DFT results

| crystal | symmetry | case | experiment | method | remark | result |
|---|---|---|---|---|---|---|
| BaMn2NP | Cmcm | at 7.5 GPa | - | mBEEF | not the ground state; doubtful: the result may owe much to the strain of another method's geometry | magnetization M 0.84 μB/atom |
| CuMn2InTe4 | I-42m, #121 | - | - | MS-PBEl | - | magnetization M 0.00 μB/atom |
| ZnH12TeO9 | R3, #146 | P = 3 GPa | - | PET-OMat-S (machine-learned potential) | - | volume 8.5 A^3/atom |
| Ag6ZnGa | P-6m2 | at 3 GPa | - | r2SCAN+D3(BJ) | doubtful: the k-mesh, or the interpolation on it, may be too coarse | density of states within about 0.2 eV of the Fermi energy 0.276 states/eV per atom |
| Ni2CoAgIn2 | Amm2 | - | - | MACE-MPA-0 (machine-learned potential) | without LO-TO splitting | ω_max(Γ) 223 1/cm |
| germanium diselenide (GeSe2) | I-42d, #122 | +2.4% biaxial strain in (001), no Poisson relaxation | - | HSE06 hybrid DFT | - | average distance from each atom to its closest neighbor 2.376 Å; minimum distance from Ge to its nearest neighbors 2.376 Å; maximum first-shell bond length around germanium 2.376 Å |
| In2Te5(II) | C2/c | - | - | HLE16 | - | calculated band-gap energy 0.94 eV |
| ScAg3 | P4/nmm, #129 | - | - | MS-B86bl | - | density of states within about 0.2 eV of the Fermi energy 0.804 states/eV per atom |
| Li2HSbS4 | P1, #1 | - | - | GAM | doubtful | hole effective mass m_h* harmonically averaged over directions 1.813 m_e |
| ScMnNS | P4/mmm, #123 | - | - | PET-OMat-S (machine-learned potential) | - | volume 13.6 A^3/atom |
| delafossite ScCuO2 | R-3m | +3% biaxial strain in the (0001) plane | unstrained ScCuO2 (3-layer polytype, R-3m): optical gap = 3.88 eV (powder, UV-vis absorption spectra) | HSE06 hybrid DFT | - | calculated band-gap energy 3.64 eV |
| WRu2Ni | P4/mmm, #123 | - | - | DFT (PBEsol) | - | K_0 318 GPa |